Simulation summary

HgAu$_2$GeTe$_3$Se in Cm, monoclinic / r²SCAN+rVV10 / heat of formation: -0.04 eV per atom
MnNi$_3$Ge$_2$ in P6$_3$/mmc, hexagonal / r2SCAN / heat of formation: -0.27 eV per atom
Hg3SeS2 in Imm2 / HSE06 / heat of formation: -0.27 eV per atom
Ce3S4 in I-43d / r2SCAN / heat of formation: -2.40 eV per atom; vs lab value: formation enthalpy = -395 kcal/mol (298 K)
chalcopyrite CdSiAs2 in I-42d / HSE06+D3 / heat of formation: -0.15 eV per atom; vs lab value: formation enthalpy = -74.5 kJ/mol
ZrCu$_3$ in Pmmn, orthorhombic / r2SCAN / heat of formation: -0.13 eV per atom
beta-ZnMoO$_4$ / rev-vdW-DF2 / heat of formation: -1.94 eV per atom; vs lab value: ZnMoO4 (P-1): formation enthalpy = -1139.7 kJ/mol
ilmenite-type ZnGeO$_3$ in R$\bar{3}$, rhombohedral / optB86b-vdW / heat of formation: -1.71 eV per atom
D88 Zr$_5$Si$_3$ / r2SCAN / heat of formation: -0.87 eV per atom; vs lab value: formation enthalpy = -147 kcal/mol (hexagonal)
Bi3SbSe6 in P21/m / r²SCAN+rVV10 / heat of formation: -0.38 eV per atom
BaSr$_3$O$_4$ in Pm$\bar{3}$m, cubic / r²SCAN+rVV10 / heat of formation: -2.95 eV per atom
Mg$_2$Ga$_2$Te$_5$ in C2, monoclinic / HSE06 / heat of formation: -0.68 eV per atom
Cs2Te3 in Pnma / HSEsol / heat of formation: -0.85 eV per atom
hexagonal MnAs / r2SCAN / heat of formation: -0.45 eV per atom; vs lab value: formation enthalpy = -13.7 kcal/mol (298 K)
MnZnGa in P63/mmc / r²SCAN+rVV10 / heat of formation: -0.12 eV per atom
HfAs$_2$ in Pnma, orthorhombic / r2SCAN / heat of formation: -0.84 eV per atom
Na$_4$SiO$_4$ in P$\bar{1}$, triclinic / HSE06 / heat of formation: -2.14 eV per atom; vs lab value: formation enthalpy = -2100 kJ/mol (298 K, Kubaschewski's thermochemical tables)
nevskite (BiSe) / LDA / heat of formation: -0.30 eV per atom; vs lab value: formation enthalpy = -44 kJ/mol (298.15 K, solution calorimetry)
SrGa$_2$N$_2$ in R$\bar{3}$m, rhombohedral / r2SCAN / heat of formation: -0.58 eV per atom
PbIn$_2$O$_5$ in Pnma, orthorhombic / r2SCAN / heat of formation: -1.43 eV per atom
Rh$_2$GeAs in Pmc2$_1$, orthorhombic / r²SCAN+rVV10 / heat of formation: -0.61 eV per atom
SrCa$_3$O$_4$ in C2/m, monoclinic / r²SCAN+U / heat of formation: -3.21 eV per atom
Ba$_3$Pd$_6$Pb$_5$ in Immm, orthorhombic / r2SCAN / heat of formation: -0.57 eV per atom
Sc2Fe3Si in P63/mmc / r2SCAN / heat of formation: -0.43 eV per atom